Simulation summary

Crystal  Symmetry  Case  Functional  Result  experiment
monoclinic Zn₂BPN₄  Pc, #7  -  DFT-r2SCAN  shear modulus of elasticity 153 GPa; E-modulus 379 GPa  -
hexagonal Ta₄Sn₂GeC₂  P-6m2, #187  -  DFT-r2SCAN  magnetic moment 0.00 μB per atom  -
orthorhombic SrLaSbSe₄  Pnma, #62  -  r2SCAN+rVV10  magnetic moment 0.00 μB per atom  -
monoclinic TlIn₇Ga₁₆N₂₄  Pm, #6  -  DFT-HSE06  formation energy -0.30 eV atom⁻¹  -
hexagonal Ni₂Si₃  P6₃/mmc, #194  -  DFT-r2SCAN  bulk modulus K 173 GPa  -
cubic MoRe₂Al (311) surface  Fm-3m, #225  -  DFT-r2SCAN  E_surf 3.09 J/m^2  -
orthorhombic CaScHf₂N₄ (001) surface  Imma, #74  -  DFT-r2SCAN  E_surf 1.32 J/m^2  -
trigonal CoIr₂  P-3m1, #164  -  DFT-r2SCAN  average volume per atom 13.3 Å3/atom  -
orthorhombic Cs₂CuMnSe₂S₂  Fdd2, #43  -  DFT-r2SCAN  shear modulus of elasticity 8 GPa; E-modulus 20 GPa  -
monoclinic Mg₂₅SnSe₂₇  Cm, #8  -  r2SCAN+rVV10  mass density 3.39 g/cc; energy relative to competing phases 54 meV atom⁻¹; cohesive energy 3.66 eV atom⁻¹  -
tetragonal Zr₄NbN₅  I4/mmm, #139  -  DFT-r2SCAN  average volume per atom 11.8 Å3/atom  -
CaMg15Ge16AsN31  P1  neutral Ge vacancy, Ge-rich  DFT-r2SCAN  defect formation enthalpy ΔHf 0.11 eV  -
monoclinic Ca₁₅AgO₁₆  C2/m, #12  -  r2SCAN0  average volume per atom 13.6 Å3/atom  -
cubic Ag₂S (211) surface  Pn-3m, #224  -  DFT-r2SCAN  E_surf 0.25 J/m^2  -
cubic MnFe₆Si  Pm-3, #200  -  DFT-r2SCAN  shear modulus of elasticity 76 GPa; E-modulus 195 GPa  -
tetragonal KSc(CO₃)₂ (101) surface  I-42d, #122  -  DFT-r2SCAN  E_surf 0.36 J/m^2  -
rhombohedral TlYS₂ (0001) surface  R-3m, #166  -  r2SCAN+rVV10  IE (semilocal DFT) 4.05 eV; semilocal EA 2.32 eV  -
orthorhombic Ca₂Pt₈P  Amm2, #38  -  DFT-r2SCAN  formation energy -0.79 eV atom⁻¹  -
orthorhombic TlFeO₃  Pnma, #62  -  r2SCAN+U  mass density 8.94 g/cc; energy relative to competing phases 30 meV atom⁻¹  -
Sc8Hf2N9  P-1  -  DFT-r2SCAN  formation energy -2.07 eV atom⁻¹  -
monoclinic Ni₂Al₂O₂(AsO₃)(AsO₄)  P2₁/m, #11  -  r2SCAN+U  shear modulus of elasticity 68 GPa; E-modulus 175 GPa  -
tetragonal KIn₄ (100) surface  I4/mmm, #139  -  DFT-r2SCAN  work function 3.52 eV  -
rhombohedral Ag₃BiCl₆  R-3, #148  -  DFT-HSE06  calculated direct band gap 4.25 eV; calculated band gap including spin-orbit coupling 2.99 eV; mass density 4.60 g/cc; energy relative to competing phases 5 meV atom⁻¹  -
tetragonal Li₂BaTa₂O₇  I4/mmm, #139  -  DFT-r2SCAN  bulk modulus K 119 GPa  -
CsSc4FeIrTe2  P4/mmm  -  DFT-r2SCAN  formation energy -0.94 eV atom⁻¹  -
cubic CaLu₂O₄  Fd-3m, #227  -  DFT-r2SCAN  average volume per atom 14.9 Å3/atom  CaLu2O4 (Pnma): volume = 13.29 Å³/atom (diffraction)
Na2Pb(OH)6  R-3  -  r2SCAN+rVV10  area-normalized exfoliation energy 32.4 meV Å⁻²  -
NiAs-type MgS  P6₃/mmc, #194  ion: Mn2+  a hybrid's calculation of manganese's light (HSE06 ΔSCF on r2SCAN+U's structure, scaled to measurement)  Mn²⁺ photoluminescence (PL) energy 1.77 eV  -
NbTcOsAl  F-43m  (210) surface  DFT-r2SCAN  work function 4.21 eV  -
gamma-P₃N₅  -  -  r2SCAN+rVV10  magnetic moment 0.00 μB per atom  -
tetragonal NbNi₈ (110) surface  I4/mmm, #139  -  DFT-PBEsol  work function 4.90 eV  -
trigonal PdGe₂Te₂I₂Br₂  P-3m1, #164  -  DFT-HSE06  calculated energy gap 0.54 eV  -